| Compound | Space group | System | Method | Remark | Result | measured |
|---|---|---|---|---|---|---|
| Ge₂Si₃ | Imma, No. 74 | under biaxial strain of +1% in the (010) plane | GGA-PBEsol | - | volume 21.3 Å³ per atom | - |
| PdPt2Si4 | R-3m | -0.8% biaxial strain in the (0001) plane | r²SCAN | - | lattice constant a 3.825 Å; lattice constant c 26.10 Å; density 9.172 g/cm³; mean distance to the nearest neighbour 2.474 Å; shortest distance from Si to its first shell of neighbours 2.396 Å; longest distance from Si to its first shell of neighbours 2.680 Å | - |
| BaCuAlF6 | P312 | at 1.5 GPa | r²SCAN | - | volume 14.8 Å³ per atom | - |
| Sr2In6Ga | P-3m1 | on the lattice of Sr2In6Sn | HSE | doubtful | density of states within about 0.2 eV of the Fermi level 0.367 states/eV per atom | - |
| Ba₂LaRuO₆ (barium lanthanum ruthenium oxide) | R-3, No. 148 | under uniaxial strain of -1.6% in the [1-100] direction | HSE | - | magnetic moment 0.30 μB per atom | - |
| Co-Pt-Pd compound CoPt₂Pd | P4/mmm, No. 123 | up-up-down-down magnetic structure | GGA-PBEsol | - | magnetic moment 0.00 μB per atom | - |
| rock salt zinc oxide | - | under uniaxial strain of -0.5% in the [111] direction | PBEsol+D3(BJ) | - | volume 9.5 Å³ per atom | unstrained ZnO (P63mc): volume 11.90 Å³/atom (298 K, diffraction) |
| Zr3Pd | Pm-3n | - | HSE | - | bulk modulus 121 GPa | - |
| MnPbTeO₆ | P312, No. 149 | - | r²SCAN | not the ground state | hole mass (harmonic mean over directions) 0.577 m_e; largest spin moment on one atom 2.813 μB | - |
| ZrTi4Se10 | P-3m1 | at 1 GPa | HISS | doubtful | calculated smallest direct gap 0.970 eV | - |
| Ag-Au compound Ag₅Au₂ | C2/m, No. 12 | under biaxial strain of -2% in the (100) plane | EAM (force field) | - | energy relative to the unstrained cell 5.797 meV/atom; mean in-plane stress, positive in tension -2.813 GPa | - |
| LaAlGa₂O₆ (lanthanum aluminum gallium oxide) | R-3, No. 148 | - | GGA-PBEsol | - | formation energy -2.63 eV per atom | - |
| ScInSi₂O₇ | Imma, No. 74 | under biaxial strain of -1% in the (001) plane | PET-MAD-S 1.6 (machine-learned potential) | - | volume 9.2 Å³ per atom | - |
| KAlHfTiO₆ | F-43m, No. 216 | - | MACE-MPA-0 (machine-learned potential) | - | volume 12.8 Å³ per atom | - |
| Mn3B4 | Immm | -1% biaxial strain in the (010) plane | GGA-PBEsol | - | lattice constant a 2.888 Å; lattice constant b 2.954 Å; lattice constant c 12.50 Å; density 6.478 g/cm³; mean distance to the nearest neighbour 1.895 Å; shortest distance from B to its first shell of neighbours 1.691 Å | Mn3B4 (Immm): a = 2.96, b = 3.032, c = 12.86 Å (diffraction, on the paper's own axes); unstrained Mn3B4 (orthorhombic, Immm): density 5.98 g/cm³ (theoretical density from lattice) |
| Rb₂NiCl₅ (rubidium nickel chloride) | I4mm, No. 107 | - | HISS | - | lowest optical phonon at the zone centre (negative if imaginary) 35.82 cm⁻¹ | - |
| Zn₂Hf₇O₁₆ (zinc hafnium oxide) | R-3, No. 148 | - | GGA-PBEsol | - | formation energy -3.22 eV per atom | - |
| chalcopyrite ZnSnAs2 | I-42d | +1.5% biaxial strain in the (001) plane | HSE | - | lattice constant a 5.968 Å; lattice constant c 11.61 Å; density 5.364 g/cm³; mean distance to the nearest neighbour 2.531 Å; shortest distance from As to its first shell of neighbours 2.500 Å; longest distance from As to its first shell of neighbours 2.625 Å | unstrained ZnSnAs2 (I-42d): a = 5.851, c = 11.703 Å (experimental value quoted from earlier work), density 5.53 g/cm³ (298 K, pycnometry) |
| Tm-Mn-Sn compound TmMn₂Sn₂ | I4/mmm, No. 139 | - | SCAN+rVV10 | - | density of states within about 0.2 eV of the Fermi level 1.192 states/eV per atom; spin polarisation near the Fermi level -52.53 %; largest spin moment on one atom 3.578 μB | - |
| titanium oxybromide | Pmmn, No. 59 | - | BEEF-vdW | - | volume 19.6 Å³ per atom | volume 18.77 Å³/atom (diffraction) |
| GeWSSe₃ | Pm, No. 6 | - | HSE | doubtful: it includes the strain energy of another functional's geometry | formation energy -0.26 eV per atom | - |
| TiPdNiGa | F-43m | - | WC | doubtful: it includes the strain energy of another functional's geometry | formation energy -0.59 eV per atom | - |
| ZnHfF6 | P-31c | - | r²SCAN | - | formation energy -3.55 eV per atom | - |
| CH₃F₂NOS | P-1, No. 2 | under biaxial strain of -2% in the (100) plane | HSE06+BSE | - | binding energy of the lowest direct exciton 3.023 eV; energy of the lowest bright exciton 5.405 eV; refractive index at 589 nm with excitons 1.591 | - |
| FeGe₂C₆P₆ | P-3, No. 147 | keeping the FePb₂C₆P₆ lattice | rVV10 | - | shear modulus (Hill average) 7.52 GPa; Young's modulus (Hill average) 17.32 GPa; elastic constant C11 21.50 GPa; elastic constant C12 2.99 GPa; elastic constant C13 4.55 GPa | - |
| Pd-Al-Sn compound PdAlSn | R3m, No. 160 | - | GGA-PBEsol | - | formation energy -0.31 eV per atom | - |
| Pb₃Zn₂S₂Te₃ | Imm2, No. 44 | - | DFT-LDA | - | volume 31.6 Å³ per atom | - |
| MgAu₂F₈ (magnesium gold fluoride) | I422, No. 97 | - | GGA-PBEsol | - | volume 13.3 Å³ per atom | MgAu2F8 (P21/c): volume 14.02 Å³/atom (diffraction) |
| Lu3IrO6 | R-3 | on the lattice of Sc3IrO6 | GGA-PBEsol | doubtful | hole mass (harmonic mean over directions) 1.855 m_e | - |
| PdGeSi | P4/nmm, No. 129 | - | HSE | - | calculated band gap 0.00 eV | - |
| Zr₃NiLiCuAl₃ | P-62c, No. 190 | at a pressure of 12 GPa | GGA-PBEsol | - | volume 14.9 Å³ per atom | - |
| CoRh₃Sb₄S₄ | R3, No. 146 | keeping the CoRh₃As₄S₄ lattice | r²SCAN | - | electron effective mass 2.87 electron masses | - |